Simulation summary

formula & space group & case & method & remark & result & observed \\
\hline
cubic PbZrO3 & Pm-3m & - & SevenNet-0 (machine-learned potential) & - & lowest zone-center optical phonon frequency (negative if imaginary) -136.6 cm^-1 & - \\
CoAg2Cu & Pmm2 & +3% biaxial strain in the (001) plane, other dimensions held & GGA-PBEsol & - & average nearest-neighbour interatomic distance 2.659 Å; shortest bond length from Co to its first coordination sphere 2.666 Å; maximum first-shell Co–neighbour separation r$_{max}$ 2.798 Å & - \\
strontium titanium trioxide & P6$_3$/mmc, hexagonal & - & PBE0 & - & calculated bandgap energy 4.0 eV & SrTiO3 (cubic perovskite): band gap = 3.3 eV (stated as direct at zone centre) \\
Co$_2$NiSi$_6$ & I4/mmm, tetragonal & - & GGA-PBE & - & unit-cell parameter a 3.808 Å; unit cell dimension c 16.15 Å; mass per unit volume 4.893 g/cm^3; average nearest-neighbour interatomic distance 2.318 Å; shortest bond length from Co to its first coordination sphere 2.306 Å; maximum first-shell Co–neighbour separation r$_{max}$ 2.339 Å & - \\
ordered Si$_{0.25}$Ge$_{0.75}$O$_2$ & C2, monoclinic & biaxial ε$_∥$ = -2.4%, (010) plane & PET-MAD-S 1.6 (machine-learned potential) & - & mean atomic volume 14 Å³/atom & - \\
scandium orthoaluminate & I4/mcm, tetragonal & - & GGA-PBEsol & - & mean atomic volume 9 Å³/atom & ScAlO3 (Pnma): volume = 9.30 Å³/atom (293 K, diffraction) \\
Sc3YB2N6 & Cm & - & GGA-PBEsol & - & conduction-band effective mass 1.27 m_e & - \\
Cu2CoSnSe4 & C2 & +3% biaxial strain in the (001) plane & LDA & - & net spin moment 0.0 μ_B/atom & - \\
PbSb2O6-type CaSb2O6 & P-31m & - & GGA-PBEsol & - & lowest zone-center optical phonon frequency (negative if imaginary) 136.6 cm^-1; ⟨ε$_∞$⟩ 3.610; directionally averaged long-wavelength refractive index 1.900; optical anisotropy Δn (n$_e$ − n$_o$) -0.190 & - \\
Cd2SeTe & P4/mmm & on the lattice of Sn2SeTe & LDA & - & electronic density of states near the Fermi level (within about 0.2 eV) 0.492 states/eV per atom; mean Fermi speed 4.097 10⁵ m/s & - \\
Ba$_3$Ti$_2$SnO$_9$ & Pmm2, orthorhombic & under uniaxial strain of +1.5% in the [010] direction & MACE-MPA-0 (machine-learned potential) & - & mean atomic volume 14 Å³/atom & - \\
ordered Sn$_{0.25}$Si$_{0.25}$Ge$_{0.5}$ & R3m, rhombohedral & - & PW91 & - & electronic density of states near the Fermi level (within about 0.2 eV) 0.040 states/eV per atom & - \\
PbSrZrSnO$_6$ & F$\bar{4}$3m, cubic & - & r²SCAN & - & E$_{form}$ -2.6 eV per atom & - \\
K2Mg3Ga3 & R3m & - & GGA-PBEsol & - & mean atomic volume 23 Å³/atom & - \\
matlockite-type bismuth(III) oxybromide & - & under uniaxial strain of -0.75% in the [100] direction & optB88-vdW & doubtful & harmonic mean of the directional hole effective masses 1.162 m_e & - \\
In$_2$GaAlO$_6$ & P$\bar{6}$m2, hexagonal & biaxial ε$_∥$ = -0.75%, (0001) plane & PBE+D3 & - & conduction-band effective mass 0.24 m_e & - \\
Sn$_2$Ge$_2$S$_7$Se & P3m1, trigonal & 4 GPa & PBE+D3(BJ) & - & mean atomic volume 19 Å³/atom & - \\
TiTaVN$_3$ & Imm2, orthorhombic & - & LAK & - & E$_{form}$ -1.3 eV per atom & - \\
Ta$_3$Si$_5$ & P4/mmm, tetragonal & - & GGA-PBEsol & - & E$_{form}$ 0.0 eV per atom & - \\
PtNi$_3$ & C2/m, monoclinic & under uniaxial strain of +2% in the [010] direction & GGA-PBE & - & maximum first-shell Ni–neighbour separation r$_{max}$ 2.788 Å; average transverse strain -0.735 % & - \\
Sr2NbAgO6 & Fm-3m & - & MACE-MPA-0 (machine-learned potential) & without LO-TO splitting & top zone-centre optical mode 746 cm^-1 & - \\
Zr6CN5 & P2/m & +3.6% uniaxial strain along [100] & PET-OMat-S (machine-learned potential) & - & energy relative to the unstrained structure 15.51 meV atom⁻¹; σ (uniaxial, tension positive) 11.25 GPa & - \\
γ-Si3N4 & Fd-3m & - & B3LYP & - & calculated bandgap energy 5.3 eV & band gap = 4.8 eV (c (cubic)) \\
CuAlTi$_2$O$_6$ & R3, rhombohedral & - & WC & doubtful: it includes the strain energy of another functional's geometry & E$_{form}$ -2.7 eV per atom & - \\
NbTiMo$_2$Si$_8$ & Pm, monoclinic & - & optB88-vdW & doubtful: it includes the strain energy of another functional's geometry & E$_{form}$ -0.2 eV per atom & - \\
HfFe$_6$Si$_6$ & P6/mmm, hexagonal & - & GGA-PBE & not the ground state & electronic density of states near the Fermi level (within about 0.4 eV) 0.832 states/eV per atom; DOS spin polarization near E$_F$ -42.34 %; maximum atom-resolved spin moment 1.264 Bohr magnetons & - \\
CaCr2Nb2O9 & Aea2 & - & r²SCAN & - & net spin moment 0.4 μ_B/atom & - \\
MnFeSe$_2$ & P$\bar{4}$m2, tetragonal & - & LDA & doubtful & mean atomic volume 17 Å³/atom & - \\
In2AlP3 & P3m1 & +1.6% uniaxial strain along [0001] & GGA-PBE & - & harmonic mean of the directional hole effective masses 0.193 m_e; energy relative to the unstrained structure 2.121 meV atom⁻¹; σ (uniaxial, tension positive) 1.862 GPa & - \\
SrBaTi$_2$O$_6$ & Amm2, orthorhombic & - & r²SCAN & - & E$_{form}$ -3.4 eV per atom & - \\
Zr2Rh4AlBi & R-3m & - & HSE & - & calculated bandgap energy 0.0 eV & - \\
Sc3Ga2N5 & C2/m & - & GGA-PBEsol & - & harmonic mean of the directional hole effective masses 0.465 m_e & - \\